{"compound": "LuTaO4", "space_group": "I41/a", "expt.": "LuTaO4 (P2/c): volume = 11.92 Å³/atom (diffraction)", "method": "r²SCAN", "volume [Å³/atom]": 11.9}